First-principles data

GeSb2Te4 (I-4m2) by r²SCAN+rVV10 => calculated band gap 0.0 eV
CsCl (Pm-3m), -1.5% biaxial strain in the (110) plane by MS2 => calculated band gap 5.8 eV; vs experiment: unstrained CsCl (Pm-3m): band gap = 8.1 eV
Ba2InSbSe5 (Cmc21), +2.25% uniaxial strain along [001], other dimensions held by PBE0@PBE => calculated band gap 2.1 eV; vs experiment: unstrained Ba2InSbSe5 (Cmc21): optical gap = 1.92 eV (at an unstated temperature)
W3RuN4 (P3m1) by WC => calculated band gap 0.0 eV
AlScTa2O8 (P2) by PBE0 => calculated band gap 6.0 eV
Rb5NaSe3 (P-62m) by HSE06 => calculated band gap 1.9 eV
LaPd5 (P6/mmm), -3% biaxial strain in the (0001) plane by PBEsol => calculated band gap 0.0 eV
NaTlSb2Se4 (C2/m) by PBE0@PBE => calculated band gap 1.1 eV
MoSSe (P-6m2) by PBE+D3(BJ) => calculated band gap 0.6 eV; vs experiment: MoSSe (P3m1): band gap = 1.96 eV (film, 1 layer, 13 K, scanning tunnelling spectroscopy)
AlN (F-43m), on the lattice of GaN by PBEsol => calculated band gap 3.1 eV; vs experiment: unstrained AlN (zinc blende, F-43m): band gap = 5.34 eV (indirect)
CaCO3 (Pnma), +0.8% biaxial strain in the (001) plane by HSE06@PBE => calculated band gap 7.0 eV
Mg3Hg5S7Se (P3m1) by LAK => calculated band gap 0.5 eV
MgTiO3 (I4/mcm) by mBJ => calculated band gap 3.3 eV; vs experiment: MgTiO3 (R-3): band gap = 3.7 eV (298 K)
ZrSSe, sheet by PBEsol => calculated band gap 0.6 eV
Cs2SnBr4Cl2 (I4/mmm), on the lattice of Rb2SnBr4Cl2 by HSE06 => calculated band gap 2.5 eV
GaY3N4 (P3m1) by AM05 => calculated band gap 0.8 eV
ordered AlAs0.5Sb0.5 (R3m), +1% uniaxial strain along [11-20] by PBE => calculated band gap 0.3 eV
fluorite CdF2 (Fm-3m), on the lattice of CaF2 by HSE06@PBE => calculated band gap 4.9 eV; vs experiment: unstrained CdF2 (cubic fluorite, Fm-3m): band gap = 8.0 eV
SiO2 (P42/mnm), on the lattice of GeO2 by GW (G0W0@PBE) => calculated band gap 4.7 eV; vs experiment: unstrained SiO2 (hexagonal, P3121): band gap = 8.9 eV (direct)
TaVMoO8 (Cm), +1% uniaxial strain along [001] by r2SCAN => calculated band gap 1.4 eV
AgCoSn (I4/mmm) by r2SCAN => calculated band gap 0.0 eV
ordered PdSe0.5Te0.5, sheet, on the lattice of Ni2SeTe by HSE06 => calculated band gap 0.0 eV
GaAlN2 (P3m1), P3m1 order with 50% unlike pairs by PBEsol => calculated band gap 2.8 eV
CrB (Cmcm) by r2SCAN => calculated band gap 0.0 eV; vs experiment: band gap = 0 eV (orthorhombic, Bf type, metallic, no gap)